DFT results

When AgInSe2 (chalcopyrite, I-42d) is measured, the band gap is 1.2 eV (direct). HISS gives orthorhombic silver indium selenide a calculated lowest direct bandgap of 1.471 eV.

mBEEF predicts that the Nb(Al) defect (site 2 of 2) in monoclinic monocalcium aluminate [P21/m, monoclinic] (1 out of 8) has a net spin magnetisation per cell of 2 μB.

rMS-RPBEl predicts that a (11-20) slab of rhombohedral AgSb3 [R-3m, rhombohedral] (film thickness 12.6 Å) (remark: doubtful: the cell's symmetry or starting geometry may have kept it from a lower structure) has a DOS within ~0.2 eV of E_F of 0.576 states/eV per atom.

PBEsol gives the Mn(Mg) defect in orthorhombic magnesium germanium nitride (1 out of 8) a net spin magnetisation per cell of 5 μB and a highest spin magnetic moment among all atomic sites of 3.931 μB.

GAM predicts that a (100) thin film of Y2Au2Pb (around 8 Å in thickness) (remark: doubtful) has a DOS within ~0.2 eV of E_F of 0.631 states/eV per atom.

SevenNet-l3i5 (machine-learned potential) gives Y6MgZn3Ga2 [Cm] a volume per atom of 23.5 A^3/atom.

r2SCAN+D3(BJ)+SOC gives tetragonal NaPoSe2 [I41/amd, tetragonal] a DOS within ~0.2 eV of E_F of 0.240 states/eV per atom.

HISS predicts that a (10-10) slab of hexagonal Hf3Ir2RhAl3 [P-62m, hexagonal] (film thickness 18.6 Å) has a DOS within ~0.2 eV of E_F of 0.457 states/eV per atom.

optPBE-vdW gives the neutral N(i) defect in rhombohedral Ti2AlC [R-3m, rhombohedral] (28-site supercell) a DOS within ~0.4 eV of E_F of 0.484 states/eV per atom.

r2SCAN gives MgZn2HgSe2Te2 [Pm] a volume per atom of 28.2 A^3/atom.

PBEsol predicts that monoclinic MgBi2 [C2/m, monoclinic] has a DOS within ~0.4 eV of E_F of 0.476 states/eV per atom.

LDA gives an atomically thin sheet of CoPtSe4 (remark: doubtful) a WF of 5.59 eV.

PBEsol+DMFT gives Ti6Cr2C3N5 [P1] a largest paramagnetic-state d-shell local moment at long times of 1.532 μB and a maximum short-time (τ = 0) d-shell moment of 2.302 μB.

PET-OMAD-S (machine-learned potential) predicts that the (010) surface of AgGa2Al3 [C2/m] (8.7 Å film) has a γ_surf of 0.87 J/m^2.

HSE06 gives a (100) slab of monoclinic TaW2Mo8 [C2/m, monoclinic] (film thickness 11.2 Å) a WF of 3.76 eV.

HSE06 gives the neutral Va(Cu) defect in orthorhombic CuCoNiS4 [Imma, orthorhombic] (28-site supercell) a DOS within ~0.4 eV of E_F of 0.175 states/eV per atom.

Measurements on undoped As2Se3 (P21/c) find a band gap of 1.85 eV. HSE06+SOC gives the Sb(Se) defect (site 2 of 3) in monoclinic arsenic selenide (1 out of 24) a calculated largest gap near E_F of 1.081 eV, a calculated highest occupied to lowest unoccupied eigenvalue gap of 1.081 eV, a net spin magnetisation per cell of 0.978 μB, a highest spin magnetic moment among all atomic sites of 0.485 μB and a max. abs. orbital moment on a single atom of 0.017 μB.

r2SCAN+D3(BJ) gives S substituting for N in C3N [Cmmm] (12.5% S) a cell parameter a of 4.254 angstrom, a b-axis length of 7.364 angstrom, a c-axis lattice parameter of 6.316 angstrom, an average distance from the dopant atom to the nearest neighboring atom of 1.495 angstrom and a relative variation of the volume per atom of -1.267 %.

optB86b-vdW predicts that Cu3Au-type TiPt3 has a DOS within ~0.4 eV of E_F of 0.823 states/eV per atom.

rVV10 predicts that the Fe(Mn) defect in triclinic MnI4 [P-1, triclinic] (1 out of 6) has a cell parameter a of 6.888 angstrom, a b-axis length of 7.452 angstrom, a c-axis lattice parameter of 7.457 angstrom, an average of the 6 shortest interatomic distances from the doping site of 2.681 angstrom and a relative variation of the volume per atom of -0.673 %.

HSE06 gives the neutral Va(Hf) defect in rhombohedral Hf2GaC [R-3m, rhombohedral] (relative to the pure elements, supercell of 28 atoms) (remark: doubtful: it includes the strain energy of another functional's geometry) an energy of formation of 5.49 eV.

In experiments on undoped BaZnOS (Cmcm), the optical gap is 3.9 eV (give or take 0.3, at an unstated temperature, by diffuse-reflectance spectroscopy). HSE03 gives the N(O) defect in trigonal barium zinc oxysulfide [P3m1, trigonal] (1 out of 9) (remark: doubtful) a calculated largest gap near E_F of 1.521 eV and a calculated highest occupied to lowest unoccupied eigenvalue gap of 1.521 eV.

r2SCAN predicts that a (100) slab of monoclinic Ca2PtAu [P21/m, monoclinic] (film thickness 10.8 Å) has an average nearest-neighbor distance ⟨d_NN⟩ of 2.904 angstrom, a z_max − z_min of the slab's atomic positions of 8.373 angstrom and a shortest nearest-neighbor distance of 2.782 angstrom.

r2SCAN+SOC gives a (11-20) slab of rhombohedral Zr6InC [R-3, rhombohedral] (film thickness 8.5 Å) a DOS within ~0.2 eV of E_F of 1.102 states/eV per atom.